{"compound": "zircon-type thulium orthovanadate", "method": "r2SCAN", "static relative permittivity": 11.3}
{"compound": "F7KSc2", "space_group": "#65", "method": "r2SCAN", "static relative permittivity": 9.1}
{"compound": "CaSn2O3", "space_group": "Pnma", "method": "r²SCAN and r²SCAN+rVV10", "static relative permittivity": 10.9}
{"compound": "AlBaGaS4", "space_group": "#125", "method": "r²SCAN and r²SCAN+rVV10", "static relative permittivity": 7.8}
{"compound": "AgBa2O6Sb", "space_group": "#87", "method": "r2SCAN", "static relative permittivity": 19.4}
{"compound": "B6CaO18SnSr6", "space_group": "#148", "method": "r2SCAN", "static relative permittivity": 10.7}
{"compound": "Cs3AsO4", "space_group": "Pnma", "method": "r2SCAN", "static relative permittivity": 8.4}
{"compound": "skutterudite iridium triantimonide", "method": "r2SCAN", "static relative permittivity": 25.2}
{"compound": "NaInSe2", "space_group": "R-3m", "method": "r2SCAN", "static relative permittivity": 16.1}
{"compound": "Sr2ScNbO6", "space_group": "C2/m", "method": "r2SCAN", "static relative permittivity": 41.3}
{"compound": "Lu2MoO6", "space_group": "C2/c", "method": "r2SCAN", "static relative permittivity": 18.0}
{"compound": "dilithium peroxide (Li2O2)", "space_group": "#189", "method": "r2SCAN", "static relative permittivity": 8.4}
{"compound": "Ag3Se3Y", "space_group": "#148", "method": "r2SCAN", "static relative permittivity": 17.1}
{"compound": "H8Mg2Na2Ru", "space_group": "#55", "method": "r2SCAN", "static relative permittivity": 10.2}
{"compound": "Ag6S8TaV", "space_group": "#115", "method": "r²SCAN and r²SCAN+rVV10", "static relative permittivity": 5.4}
{"compound": "GeO8RuY2", "space_group": "#5", "method": "r²SCAN and HSE06", "static relative permittivity": 36.1}
{"compound": "GeO6SiSn", "space_group": "#149", "method": "r2SCAN", "static relative permittivity": 11.5}
{"compound": "IORb3", "space_group": "#194", "method": "r²SCAN and r²SCAN+rVV10", "static relative permittivity": 8.4}
{"compound": "AlCNSi", "space_group": "#156", "method": "r2SCAN", "static relative permittivity": 9.4}
{"compound": "cuprous phosphate (Cu3PO4)", "space_group": "#164", "method": "r2SCAN", "static relative permittivity": 14.4}
{"compound": "tricalcium tungstate (Ca3WO6)", "space_group": "#148", "method": "r2SCAN", "static relative permittivity": 13.6, "lab value": "Ca3WO6 (P21/c): static permittivity = 15.3 (polycrystal, microwave dielectric measurement)"}
{"compound": "Bi2DyIO4", "space_group": "#123", "method": "r2SCAN", "static relative permittivity": 25.0}
{"compound": "ilmenite cadmium metatitanate", "method": "r2SCAN", "static relative permittivity": 20.6, "lab value": "static permittivity = 20 (powder, along c, infrared reflectance)"}
{"compound": "Ho2(C2O4)(HPO3)2·4H2O", "space_group": "#2", "method": "r2SCAN", "static relative permittivity": 6.1}
{"compound": "potassium orthonitrate (K3NO4)", "space_group": "#62", "method": "r2SCAN", "static relative permittivity": 6.9}
{"compound": "AsBaSe2", "space_group": "#5", "method": "r²SCAN and r²SCAN+rVV10", "static relative permittivity": 14.3}
{"compound": "Ba2Fe2OSe2F2", "space_group": "I4/mmm", "method": "r²SCAN and HSE06", "static relative permittivity": 15.2}
{"compound": "InAl(BO3)2", "space_group": "R-3", "method": "r2SCAN", "static relative permittivity": 8.8}
{"compound": "MgNiF4", "space_group": "I41md", "method": "r²SCAN+U and HSE06", "static relative permittivity": 5.0}
{"compound": "neodymium oxide bromide (NdOBr)", "space_group": "#129", "method": "r2SCAN", "static relative permittivity": 11.8}
{"compound": "La3Au3Sb4", "space_group": "I-43d", "method": "r²SCAN and r²SCAN+rVV10", "static relative permittivity": 27.9}
{"compound": "neptunium(III) chloride (NpCl3)", "space_group": "#176", "method": "r²SCAN+rVV10 and HSE06", "static relative permittivity": 9.3}